{"compound": "Ni₄Ir", "space_group": "#87", "method": "r²SCAN", "largest atom-resolved magnetic moment [μB]": 0.82, "μ_0M_s [T]": 0.78, "abs(P(E_F)) [%]": 70, "energy gain of the FM state over the most stable alternative spin configuration [meV per magnetic atom]": 44}
{"compound": "ZrCoGa", "space_group": "#189", "method": "r²SCAN", "remark": "the magnetic order is undecided", "largest atom-resolved magnetic moment [μB]": 1.00, "μ_0M_s [T]": 0.07, "abs(P(E_F)) [%]": 6, "energy gain of the FM state over the most stable alternative spin configuration [meV per magnetic atom]": -28}
{"compound": "TiNiPt₆", "space_group": "#123", "method": "r²SCAN", "largest atom-resolved magnetic moment [μB]": 1.19, "energy gain of the FM state over the most stable alternative spin configuration [meV per magnetic atom]": -70}
{"compound": "NbMn₆Ge₆", "space_group": "#191", "method": "r²SCAN", "remark": "the magnetic order is undecided", "largest atom-resolved magnetic moment [μB]": 2.42, "μ_0M_s [T]": 0.00, "abs(P(E_F)) [%]": 0.00, "energy gain of the FM state over the most stable alternative spin configuration [meV per magnetic atom]": -2}
{"compound": "Sc3Co8Sn", "space_group": "R3m", "method": "r²SCAN", "largest atom-resolved magnetic moment [μB]": 1.76, "μ_0M_s [T]": 0.77, "abs(P(E_F)) [%]": 75, "energy gain of the FM state over the most stable alternative spin configuration [meV per magnetic atom]": 50}
{"compound": "TaMo₂O₆", "space_group": "#136", "method": "r²SCAN", "largest atom-resolved magnetic moment [μB]": 1.00, "μ_0M_s [T]": 0.00, "energy gain of the FM state over the most stable alternative spin configuration [meV per magnetic atom]": -71}
{"compound": "Mn₂Ir", "space_group": "#63", "method": "r²SCAN", "largest atom-resolved magnetic moment [μB]": 3.68, "μ_0M_s [T]": 0.00, "abs(P(E_F)) [%]": 0.00, "energy gain of the FM state over the most stable alternative spin configuration [meV per magnetic atom]": -331}
{"compound": "O'3-NaNiO₂", "method": "r²SCAN", "remark": "the magnetic order is undecided", "largest atom-resolved magnetic moment [μB]": 0.83, "μ_0M_s [T]": 0.30, "energy gain of the FM state over the most stable alternative spin configuration [meV per magnetic atom]": 0.0, "measured": "ordered moment = 1 μB (monoclinic Jahn-Teller distorted layered structure, powder, for Ni, neutron diffraction)"}
{"compound": "Mn3GeC", "space_group": "R-3m", "method": "revTPSS", "largest atom-resolved magnetic moment [μB]": 1.50, "μ_0M_s [T]": 0.00, "abs(P(E_F)) [%]": 0.00, "energy gain of the FM state over the most stable alternative spin configuration [meV per magnetic atom]": -33}
{"compound": "V₈MoCr₂", "space_group": "#12", "method": "r²SCAN", "remark": "the magnetic order is undecided", "largest atom-resolved magnetic moment [μB]": 0.29, "μ_0M_s [T]": 0.05, "abs(P(E_F)) [%]": 2}
{"compound": "Fe₄Pt", "space_group": "#87", "method": "r²SCAN", "largest atom-resolved magnetic moment [μB]": 2.96, "μ_0M_s [T]": 2.20, "abs(P(E_F)) [%]": 55, "energy gain of the FM state over the most stable alternative spin configuration [meV per magnetic atom]": 129}
{"compound": "CuTi₂O₅", "space_group": "#15", "method": "r²SCAN+U", "largest atom-resolved magnetic moment [μB]": 0.71, "μ_0M_s [T]": 0.00, "energy gain of the FM state over the most stable alternative spin configuration [meV per magnetic atom]": -13}
{"compound": "Ti₄Zn₃Al", "space_group": "#47", "method": "r²SCAN", "largest atom-resolved magnetic moment [μB]": 0.81, "μ_0M_s [T]": 0.00, "abs(P(E_F)) [%]": 0.00, "energy gain of the FM state over the most stable alternative spin configuration [meV per magnetic atom]": -7}
{"compound": "mullite-type Bi₂Fe₄O₉", "method": "r²SCANh", "largest atom-resolved magnetic moment [μB]": 3.94, "μ_0M_s [T]": 0.00, "energy gain of the FM state over the most stable alternative spin configuration [meV per magnetic atom]": -209, "measured": "ordered moment = 3.73 μB (single crystal, for Fe, 15 K, single-crystal neutron diffraction)"}
{"compound": "Mn2ZnN", "space_group": "Cmcm", "method": "r²SCAN", "largest atom-resolved magnetic moment [μB]": 3.05, "μ_0M_s [T]": 0.00, "abs(P(E_F)) [%]": 0.00, "energy gain of the FM state over the most stable alternative spin configuration [meV per magnetic atom]": -248}
{"compound": "Co₃(AsO₄)₂", "space_group": "#14", "method": "r²SCAN+U", "largest atom-resolved magnetic moment [μB]": 2.61, "μ_0M_s [T]": 0.00, "energy gain of the FM state over the most stable alternative spin configuration [meV per magnetic atom]": -7}